DFT-PBEsol predicts that ordered Cs0.5K0.5CaAs [Pmmm, #47] has an atomic volume of 37.3 Å3/atom.
DFT-PBEsol predicts that LiCaAlF6 (lithium calcium aluminium fluoride) [P-31m, #162] has an atomic volume of 11.9 Å3/atom. In the lab, LiCaAlF6 (P-31c) shows a volume of 11.63 Å³/atom (diffraction).
PBE+D3(BJ) gives ordered NbS1.5Se0.5 [P3m1, #156] (+2% biaxial strain in the (0001) plane) an atomic volume of 19.9 Å3/atom.
PET-OMat-S (machine-learned potential) predicts that LaCrO3 [R-3c] has an atomic volume of 12.2 Å3/atom. Measurements on it find a volume of 11.79 Å³/atom (diffraction).
PET-MAD-S 1.6+D3(BJ) (machine-learned potential) predicts that HfSnF8 [P2, #3] has an atomic volume of 11.9 Å3/atom.
PET-MAD-S 1.6 (machine-learned potential) predicts that HfZr2N3 [P2_1/m, #11] has an atomic volume of 12.0 Å3/atom.
MACE-MPA-0 (machine-learned potential) gives HfZrN2 [P3m1] (at 6 GPa) an atomic volume of 11.7 Å3/atom.
DFT-r2SCAN gives ordered Si0.5Ge0.5 [P6_3/mmc, #194] an atomic volume of 17.8 Å3/atom.
PET-OMat-S (machine-learned potential) predicts that SnGeSi6 [P-42m] has an atomic volume of 22.5 Å3/atom.
DFT-PBE predicts that cubic BaBiO3 [Fm-3m] has an atomic volume of 17.7 Å3/atom. In the lab, it shows a volume of 16.90 Å³/atom (diffraction).
DFT-PBEsol gives Mg6SSe5 [R3, #146] an atomic volume of 25.5 Å3/atom.
DFT-r2SCAN gives cubic perovskite potassium metatantalate an atomic volume of 12.8 Å3/atom. When it is measured, the volume is 12.69 Å³/atom (298 K, diffraction).
DFT-r2SCAN predicts that SrAl2B2O7 [R32, #155] has an atomic volume of 14.0 Å3/atom. In experiments on SrAl2B2O7 (R32), the volume is 13.84 Å³/atom (diffraction).
SevenNet-l3i5 (machine-learned potential) gives NaCrN2 [I-42d, #122] (-0.8% biaxial strain in the (001) plane) an atomic volume of 13.4 Å3/atom.
DFT (LDA) gives Ba3W2O9 [R-3c, #167] an atomic volume of 14.2 Å3/atom. In experiments on it, the volume is 14.80 Å³/atom (diffraction).
DFT (LDA) gives TaWN2 [P3m1, #156] an atomic volume of 12.0 Å3/atom.
CHGNet 0.3.0 (machine-learned potential) gives ordered In0.375Al0.625Sb [Cm, #8] (+3% biaxial strain in the (010) plane) an atomic volume of 32.8 Å3/atom.
MACE-MPA-0 (machine-learned potential) predicts that Sb6AlP4As3 [R3m, #160] has an atomic volume of 32.2 Å3/atom.
BLYP gives HgBa2CuO4 [P4/mmm, #123] (-1.5% biaxial strain in the (001) plane) an atomic volume of 19.2 Å3/atom.
DFT-PBEsol gives monoclinic HfO2 [P21/c] (+2.4% biaxial strain in the (001) plane) an atomic volume of 11.6 Å3/atom. Experiment gives unstrained HfO2 (P21/c) a volume of 11.53 Å³/atom (diffraction).
DFT-PBEsol gives Ti2CO2 [I-4m2, #119] (at 3 GPa) an atomic volume of 11.9 Å3/atom.
r²SCAN+D3(BJ) gives CsAu3PCl [P3m1, #156] (remark: doubtful: it relaxed to a cell whose proportions differ from the given one's by over 8%) an atomic volume of 28.3 Å3/atom.
PET-OMat-S (machine-learned potential) gives ordered In0.75Al0.25As [Cm, #8] an atomic volume of 28.0 Å3/atom.
PET-OMAD-S (machine-learned potential) predicts that CrB4 (chromium tetraboride) [Immm, #71] (+1% biaxial strain in the (010) plane) has an atomic volume of 7.4 Å3/atom. Experimentally, unstrained CrB4 (Immm) has a volume of 7.45 Å³/atom (diffraction).